compound & space group & system & experimental value & method & remark & theoretical VBM–CBM gap [eV] \\
\hline
TiTaN2 & R-3m & - & - & r²SCAN & - & 0.00 \\
InTe2Y & R-3m & - & - & HSE & - & 0.49 \\
disilicon dinitride oxide & Cmc2_1 & - & - & HSE & - & 6.70 \\
HfO12Rb2Te3 & R-3m & - & - & HSE & - & 3.45 \\
huntite-type cerium scandium borate & - & - & - & HSE & - & 4.79 \\
Ag2CaS2 & P-3m1 & - & - & HSE & - & 1.89 \\
CaGeTe2 & R-3m & - & - & r²SCAN & - & 1.79 \\
ordered Sc0.25Al0.75N & Amm2 & - & - & HSE & - & 4.15 \\
CdI2-type germanium disulphide & - & - & GeS2 (amorphous, glass): optical gap = 3.2 eV (approximate) & HSE06+D3 & - & 1.47 \\
IrSnTe & P2_1/c & - & - & HSE & - & 0.40 \\
KTbTe3Zn & Cmcm & - & - & HSE & 4f levels left out & 2.01 \\
ilmenite-type calcium metastannate & - & - & band gap = 4.4 eV (powder, optical absorption) & HSE & - & 4.62 \\
CdPb3Se4 & Pm-3m & - & - & r2SCAN+rVV10 & - & 0.00 \\
Ti3WN4 & Pm-3m & - & - & r²SCAN & - & 0.00 \\
CuKSe3Zr & Cmcm & - & band gap = 0.9 eV (powder, diffuse reflectance) & DD-r2SCANH with spin-orbit coupling & - & 1.08 \\
Al2InN3 & Cmc2_1 & - & - & HSE & - & 3.55 \\
chalcopyrite As2MgSn & I-42d & - & - & r2SCANh & - & 1.45 \\
Ag3Sr4Zn & Pmm2 & - & - & r²SCAN & - & 0.00 \\
wurtzite lanthanum mononitride & - & - & - & G0W0 with spin-orbit coupling & - & 2.42 \\
Mg4NaP3 & R-3m & - & - & r2SCAN+rVV10 & - & 1.68 \\
MgO5Zr2 & Cmcm & - & - & DD-RSH-CAM with spin-orbit coupling & - & 7.77 \\
Pd6Ag3As & C2/m & no spin & - & r²SCAN & - & 0.00 \\
silicon(II) sulfide & Cmc2_1 & - & - & HSE & - & 0.83 \\
Ca3SiN3 & R-3 & - & - & GW (G0W0 from r2SCAN) & - & 1.39 \\